DFT results

Formula	Symmetry	Case	expt.	Functional	Remark	Result
BaPt4Cd	F-43m	-1% biaxial strain in the (001) plane	-	HSE06	-	computed E_gap 0.00 eV
rhombohedral Ti6WO12	R-3	-	-	r2SCAN	doubtful: two programs disagree under PBEsol	largest on-site spin moment 1.136 Bohr magnetons
cubic Y3NiAl4	Im-3m	-	-	BEEF-vdW	doubtful: the cell and its end members may not have kept one structure	alloy formation enthalpy from the Pm-3m parent compounds YAl and NiAl 272.2 meV atom⁻¹
cubic Sr2HfAlO6	Fm-3m	-	-	PBEsol	-	lowest ω_opt(Γ) (< 0 if imaginary) 57.62 1/cm; electron-phonon coupling parameter 0.149; conduction-electron mean free path at 300 K 6.788 nm
RbRhSe2	R3m	-	-	PET-OMAD-S (machine-learned potential)	-	lowest ω_opt(Γ) (< 0 if imaginary) 72.70 1/cm; directionally averaged lattice thermal conductivity κL at 300 K 3.989 W/m-K; in-plane (⊥ c) lattice thermal conductivity at 300 K 5.181 W/m-K; c-axis κ_lat at 300 K 1.605 W/m-K; isotropic average of the lattice thermal conductivity tensor at 300 K in the absence of isotopic disorder 4.043 W/m-K
Sn3Se4Te2	P-3m1	-0.8% uniaxial strain along [11-20]	-	r²SCAN+D3(BJ)	-	a 3.918 Å; unit-cell parameter c 19.19 Å; ρ 6.067 g/cm^3; nearest-neighbor distance averaged over all atoms 2.771 Å; minimum distance from Sn to its nearest neighbors 2.732 Å; largest Sn–ligand distance in the first coordination shell 2.904 Å
Au3Cu5	Cmmm	+1.2% biaxial strain in the (001) plane	-	HISS+SOC	-	volume 14.1 Å^3/atom
rhombohedral aluminum carbide	-	-0.5% uniaxial strain along [1-100]	-	HSE06	-	computed lowest direct bandgap 2.918 eV
3R-niobium diselenide	-	-1.5% uniaxial strain along [11-20]	unstrained NbSe2 (R3m): volume 21.62 Å³/atom (diffraction)	optB88-vdW	-	volume 22.7 Å^3/atom
rhombohedral ZrTeHBr	R3m	on the lattice of ZrTeHI	-	DD-RSH-CAM	-	computed lowest direct bandgap 2.567 eV
triclinic Cu4Sn2S2Te3Se	P1	-	-	r2SCAN	-	highest Γ-point phonon frequency of the simulation cell 278.3 1/cm; alloy formation enthalpy from the Cmc21 parent compounds Cu2SnSSe2 and Cu2SnSTe2 5.686 meV atom⁻¹
hexagonal Ta4Mo3	P6/mmm	-	-	rVV10	-	DOS near EF (about ±0.2 eV) 0.950 states/eV per atom
Sc6CoNi3Zn2	I4mm	+0.8% biaxial strain in the (001) plane	-	HSE06	-	computed E_gap 0.00 eV
InGa3AlSb5	R3m	+1% biaxial strain in the (0001) plane	-	r2SCAN	-	a 4.448 Å; unit-cell parameter c 53.72 Å; ρ 5.195 g/cm^3; nearest-neighbor distance averaged over all atoms 2.679 Å; minimum distance from Al to its nearest neighbors 2.678 Å; largest Al–ligand distance in the first coordination shell 2.703 Å
HfRhPtZn	I-4m2	-	-	HSE06	without LO-TO splitting	top zone-centre optical mode 190 1/cm
KTlCu4Nb2S8	Pm	-	-	MACE-MPA-0 (machine-learned potential)	-	volume 24.6 Å^3/atom